Cu2ZnO4 in I41/amd, +1% biaxial strain in the (110) plane by PBE => calculated direct band gap 0.519 eV
chromium iridium silicide (Cr4Ir7Si6) in #229 by PBE => atomic volume 14.4 A^3/atom
filled skutterudite Fe4NaSb12, (001) in-plane biaxial strain of +3% by PBE => calculated energy gap 0.00 eV [lab value: unstrained Fe4NaSb12 (Im-3): band gap = 0 eV (a metal, no gap)]
body-centered cubic wolfram by PBE => B_0 305 GPa [lab value: bulk modulus = 311 GPa (bcc)]
mercury manganese fluoride (HgMnF5) in #14 by r2SCAN => max. atomic spin moment m_s 3.750 Bohr magnetons
cubic perovskite cesium trifluorostannate by PBE => calculated direct band gap 1.443 eV
Zr3SSe3Te2, sheet by optB88-vdW => D(E) averaged from about 0.2 eV below to about 0.2 eV above E_F 0.186 states/eV per atom
lead titanium tin oxide (Pb2TiSnO6) in #107, -1.5% biaxial (001) strain at constant perpendicular cell length by PBEsol => calculated direct band gap 2.637 eV
orthorhombic CsPbBr3 in Pnma, +2.4% biaxial strain in the (001) plane by PBE0 => calculated energy gap 4.31 eV
hafnium zirconium titanium oxide (HfZr2TiO8) in #10 by PBE0 => calculated direct band gap 4.811 eV
Pb2SbVO6 in #38 by LAK => net spin moment 0.17 μB/atom
CuAuO4F2, 2D slab by LDA+U => conduction band minimum below the vacuum level 6.28 eV
gallium aluminum antimonide (Ga3AlSb4) in #160 by r2SCAN => electron band mass 0.04 m0
niobium zirconium titanium silicide (NbZrTi2Si4) in #47, +2.4% uniaxial deformation along [001], cell otherwise fixed by PBEsol => average distance from each atom to its closest neighbor 2.628 Å, min. Nb–1NN distance 2.709 Å, maximum first-shell bond length around niobium 3.022 Å
magnesium zinc oxide (MgZnO2) in #115, at p = 12 GPa by rigid-ion Morse (force field) => atomic volume 11.0 A^3/atom
ZnSiO3 in Ibam, +0.5% uniaxial strain along [010] by PBEsol => maximum first-shell bond length around oxygen 1.633 Å, average strain perpendicular to the loading direction -0.206 %